{"formula": "Sc2TaVAl2As2", "sg": "Pm", "case": "2 + 2 superlattice", "xc": "PBEsol", "mean distance from V to its 7 nearest neighbours [Å]": 2.699, "mean distance from Ta to its 7 nearest neighbours [Å]": 2.759}
{"formula": "TiSi2C3", "sg": "P63mc", "xc": "LDA", "volume [Å³ per atom]": 11.1}
{"formula": "S3SeW2", "sg": "P3m1, #156", "xc": "PBE+D3(BJ)", "static dielectric constant": 12.2}
{"formula": "BiInSeTe2", "case": "sheet, two layers, turned 180°, Te over Se", "xc": "PET-OMAD-S+D3(BJ) (machine-learned potential)", "binding energy of the two layers [J/m²]": 0.665}
{"formula": "InSScTe2", "case": "2D form, two layers, turned 180°, S over a deeper Te", "xc": "PBE+D3(BJ)", "remark": "doubtful", "electron affinity [eV]": 4.66}
{"formula": "CaH4Sr", "sg": "P4/mmm, #123", "case": "1 + 1 superlattice", "xc": "PBE+D3(BJ)", "remark": "doubtful: the gap is so narrow that the bands may be inverted", "mean electron effective mass [electron masses]": 0.53}
{"formula": "tungsten sulfide selenide", "sg": "P-3m1, #164", "case": "2 + 2 superlattice", "xc": "GW (G0W0@LDA)", "remark": "doubtful", "computed band gap [eV]": 1.26, "experiment": "WSeS (P3m1): optical gap 1.9 eV (film, 1 layer, 0 K, photoluminescence)"}
{"formula": "A15 Nb3Ga", "sg": "Pm-3n", "xc": "PW91", "computed band gap [eV]": 0.00, "experiment": "band gap 0 eV (A15, a metal, no gap)"}